When a (112̄0)-oriented surface of YPt₂Al (space group #166) (6.5 Å thin film) is calculated with DFT-HSE06, the calculated band gap is 0.00 eV.
We ran DFT-HSE06 on a (101̄0)-oriented surface of Nb₂CoAl₃ (space group #194) (8.9 Å thin film) and found that its calculated band gap is 0.00 eV.
We ran DFT-PBEsol on a (010)-oriented surface of Sn₆AsTe₃S₂ (space group #12) (12.7 Å thin film) and found that its calculated band gap is 0.00 eV.
We ran r2SCAN+D3(BJ) on a sheet of Cu₂SnBr₆ (space group #148) (2 monolayers) and found that its calculated band gap is 0.54 eV.
We ran HISS on YCuAs₂ (space group #139) and found that its calculated band gap is 0.00 eV.
When the (10-10) surface of Ti2TaZn6 (space group P6/mmm) (6.3 Å film) is calculated with DFT-r2SCAN, the calculated band gap is 0.00 eV.
When a (100)-oriented surface of BaRhIrSn₂ (space group #129) (9.2 Å thin film) is calculated with DFT-PBEsol, the calculated band gap is 0.00 eV.
When Ba3La4O9 (space group R3) is calculated with mBEEF, the calculated band gap is 3.66 eV.
When a (112̄0)-oriented surface of PbSnO₃ (space group #148) (8.2 Å thin film) is calculated with DFT-PBEsol, the calculated band gap is 2.47 eV. As measured, bulk PbSnO3 (Fd-3m) has a band gap of 2.8 eV (powder, UV-vis diffuse reflectance).
When Mg₄SiGe (space group #123) is calculated with GW (G0W0 from HSE06), the calculated band gap is 0.50 eV.
When TlNO₂ (space group #152) is calculated with DFT-r2SCAN, the calculated band gap is 1.85 eV.
We ran GW (G0W0 from PBE) on Bi₂SeSCl₂ (space group #26) and found that its calculated band gap is 2.61 eV.
When a (110)-oriented surface of FeRh₂In (space group #225) (6.5 Å thin film) is calculated with DFT-HSE06, the calculated band gap is 0.00 eV.
We ran DFT-HSE06 on the (11-20) surface of Ga3AlP3Sb (space group R3m) (6.0 Å film) and found that its calculated band gap is 0.80 eV.
When a (100)-oriented surface of SrPdNiSb₂ (space group #129) (4.5 Å thin film) is calculated with DFT (LDA), the calculated band gap is 0.00 eV.
When a (110) film of TiRhAs (≈8-Å-thick layer with the outermost As substituted by Sb, indices in the ordered crystal's lattice basis) is calculated with HSE03, the calculated band gap is 0.26 eV.